Computed values

r2SCAN meta-GGA gives orthorhombic barium disilicide a longest distance from Ba to its first shell of neighbours of 3.887 Å.

DFT (PBEsol) gives palmierite-type strontium orthovanadate (under biaxial strain of +3% in the (10-10) plane) (remark: without LO-TO splitting) a highest zone-center phonon frequency of 865 cm⁻¹.

MACE-MPA-0 (machine-learned potential) gives CrFe2Ir9 (P-3m1) a transverse speed of sound in a polycrystal of 3.317 km/s and an elastic Debye temperature of 453.9 K.

HSE06 hybrid DFT gives MgCdO2 (Pmmn) a calculated band gap of 2.51 eV.

HSE06 hybrid DFT predicts that YbNi4Au (F-43m) has a net magnetic moment of 0.39 μB per atom.

r2SCAN meta-GGA gives LaPdGaAl2 (Imm2) a volume of 20.3 Å³ per atom.

r2SCAN meta-GGA gives NaLa2TaO6 (R3) a static dielectric constant of 22.6.

DFT-LDA gives MoP (P63/mmc) a volume of 13.9 Å³ per atom. In the lab, MoP (P-6m2) shows a volume of 14.35 Å³/atom (diffraction).

DFT-LDA gives cupric oxide (P4_2/mmc) (under uniaxial strain of -1.6% in the [100] direction) a density of states within about 0.2 eV of the Fermi level of 0.562 states/eV per atom, a mean Fermi velocity of 2.960 10⁵ m/s, an energy relative to the unstrained cell of 1.439 meV/atom and a uniaxial stress, positive in tension of -2.753 GPa.

WC predicts that Ba3ZnN2O (P4/mmm) has a volume of 21.7 Å³ per atom.

PET-OMAD-S (machine-learned potential) gives CsNaSe (P-6m2) an elastic constant C44 of 6.89 GPa, a Poisson's ratio (Hill average) of 0.259, a longitudinal speed of sound in a polycrystal of 2.912 km/s, a transverse speed of sound in a polycrystal of 1.661 km/s and an elastic Debye temperature of 168.4 K.

rev-vdW-DF2 predicts that Cu2S3 (Fdd2) (with the lattice vectors of Ag2S3) has a calculated smallest direct gap of 1.153 eV.